Computed values

In2HgCu2S5 (Cm); r2SCAN; density: 5.39 g/cc; signed distance to the hull of all other phases (positive above): 13 meV atom⁻¹; atomization energy per atom: 3.33 eV per atom
Bi2Ba3O (Pbam); r2SCAN+rVV10; average surface energy of the equilibrium crystal shape: 0.63 J m⁻²; percentage area of the main crystallographic form in the equilibrium habit: 36 %; flatness of the equilibrium crystal habit: 1.17; crystal elongation from the Wulff construction: 1.03; Wadell sphericity of the Wulff polyhedron: 0.95; formation energy of a 5-nanometer particle: -1.512 eV per atom
BiSn2In (I-42d), (001) surface plane; r2SCAN+rVV10; surface energy per unit area: 0.5 J m⁻²
Rh7Y3As4 (C2/m); r2SCAN; volume: 17 Å³ per atom
Ta2Ni3Rh3 (Pmmm); PBEsol; density: 13.38 g/cc; signed distance to the hull of all other phases (positive above): -1 meV atom⁻¹; N(EF): 0.53 per eV per atom
Sn2La (Cmmm), (010) surface plane; RPBE; ΔE_H (RPBE): 0.34 eV; DFT-RPBE OH adsorption energy: -0.86 eV; RPBE-calculated ΔE_ads(H) − ΔE_ads(OH): 1.19 eV
Sn2MnY (Pbam); r2SCAN; B0: 67 GPa
Sn3Ce (Pm-3m); r2SCAN; volume: 27 Å³ per atom; vs measured: volume = 26.14 Å³/atom (diffraction)
triclinic CaGe2O5; r2SCAN, for its lowest face; E_surf: 0.68 J m⁻²; E_vac − E_VBM for this surface: 6.89 eV
Lu2CaSe4 (Pnma); r2SCAN; volume: 26 Å³ per atom
Al2S3 (Cc); r2SCAN; ΔEf: -1.3 eV per atom; vs measured: Al2S3 (P61): formation enthalpy = -724 kJ/mol (single crystal, 298 K)
Zn8Ge4Si4BiP15 (P1), (110) surface plane; r2SCAN (remark: may be polar); surface energy per unit area: 0.9 J m⁻²